Formula	Space group	Case	Theory	Remark	Result	measured
tetragonal barium peroxide	I4/mmm, #139	-	PBE0@PBE	-	calculated smallest direct gap 4.721 eV	-
ScIn2GaN4	Cm, #8	-	DFT-PBEsol	-	volume 14.1 Å³ per atom	-
TiTaRu2	Fm-3m, #225	at 6 GPa	LDA+SOC	-	mean Fermi velocity 3.341 10⁵ m/s	-
Nb4AsP3	C2, #5	+1.5% biaxial strain in the (001) plane, other dimensions held	DFT-PBE	-	energy relative to the unstrained cell 9.431 meV/atom; mean in-plane stress, positive in tension 6.208 GPa	-
IrAu	Pm-3m, #221	-	DFT (LDA)	-	volume 15.3 Å³ per atom	-
SrPbHfTiO6	Pmm2	-1.2% uniaxial strain along [100]	DFT-PBEsol	-	hole mass (harmonic mean over directions) 0.534 m_e; energy relative to the unstrained cell 1.395 meV/atom; uniaxial stress, positive in tension -2.723 GPa	-
TiNbN2	P-6m2	-	DFT-PBEsol	-	volume 9.9 Å³ per atom	-
PbCdO2	P4mm, #99	-	DFT (LDA)	-	calculated band gap 1.38 eV	-
hexagonal cadmium sulphide	-	-	DFT-r2SCAN	-	volume 25.5 Å³ per atom	volume = 25.12 Å³/atom (diffraction)
In3B3P4As2	Cm, #8	-	PET-OMAD-S (machine-learned potential)	-	lowest optical phonon at the zone centre (negative if imaginary) 47.99 cm⁻¹	-
antifluorite rubidium selenide	Fm-3m, #225	+2.4% biaxial strain in the (110) plane	PET-MAD-S 1.6 (machine-learned potential)	-	energy relative to the unstrained cell 3.893 meV/atom; mean in-plane stress, positive in tension 0.584 GPa	-
IrNiGe2	Pmn21, #31	+1% biaxial strain in the (001) plane	PET-OMat-S (machine-learned potential)	-	volume 15.1 Å³ per atom	-
Nb3VO8	Cmmm, #65	-	PET-OMat-S (machine-learned potential)	without LO-TO splitting	top optical phonon 703 cm⁻¹	-
CdZnSeTe	P3m1, #156	+0.5% biaxial strain in the (0001) plane	Stillinger-Weber (force field)	-	volume 28.0 Å³ per atom	-
perovskite barium stannate	-	-	DFT-PBE	-	volume 14.6 Å³ per atom	volume = 13.87 Å³/atom (diffraction)
aluminium chloride	C2/m, #12	-	PBE+D3(BJ)	-	lattice constant a 5.942 Å; lattice constant b 10.29 Å; lattice constant c 6.194 Å; density 2.463 g/cm³; mean distance to the nearest neighbour 2.331 Å; β of the conventional cell 108.2 °	a = 5.914, b = 10.234, c = 6.148 Å (diffraction structure refinement, on the paper's own axes), density = 2.44 g/cm³ (D015)